Simulation summary

Within DFT-r2SCAN, Pd2AgAl8 [C2/m] is found to have a bulk modulus of 112 GPa.

Within DFT-r2SCAN, tetragonal TiNiRhGa [I-4m2, No. 119] is found to have a bulk modulus of 199 GPa.

monoclinic V2Te3 [P21/m, No. 11] was studied in DFT-r2SCAN, where its bulk modulus equals 49 GPa.

Within r2SCAN+rVV10, monoclinic Zn2P2Se6 [C2/m, No. 12] is found to have a bulk modulus of 32 GPa.

Within DFT-r2SCAN, cubic Na6Mg2(CO3)4(SO4) [Fd-3, No. 203] is found to have a bulk modulus of 63 GPa.

Within DFT-r2SCAN, tetragonal La2Nb2O5S2 [I4/mmm, No. 139] is found to have a bulk modulus of 131 GPa.

monoclinic Y4GaPSe2 [P2/m, No. 10] was studied in DFT-r2SCAN, where its bulk modulus equals 74 GPa.

orthorhombic YZr [Pbcm, No. 57] was studied in DFT-r2SCAN, where its bulk modulus equals 54 GPa.

Within DFT-r2SCAN, orthorhombic CaY3Au2 [Pmc21, No. 26] is found to have a bulk modulus of 60 GPa.

orthorhombic ZrCo5P2 [Immm, No. 71] was studied in DFT-r2SCAN, where its bulk modulus equals 218 GPa.

orthorhombic SrYPt2 [Pmn21, No. 31] was studied in DFT-r2SCAN, where its bulk modulus equals 79 GPa.

tetragonal Ta2CN [P4/mmm, No. 123] was studied in DFT-r2SCAN, where its bulk modulus equals 347 GPa.

Within DFT-r2SCAN, monoclinic Ti2WMoC3 [Cm, No. 8] is found to have a bulk modulus of 249 GPa.

tetragonal ZrSnTe [P4/nmm, No. 129] was studied in DFT-r2SCAN, where its bulk modulus equals 88 GPa.

Within DFT-r2SCAN, matlockite-type SrBrF is found to have a bulk modulus of 42 GPa. In the lab, SrBrF (P4/nmm) shows a bulk modulus of 51 GPa.

Within DFT-r2SCAN, Zr5Ru6Zn [Immm] is found to have a bulk modulus of 193 GPa.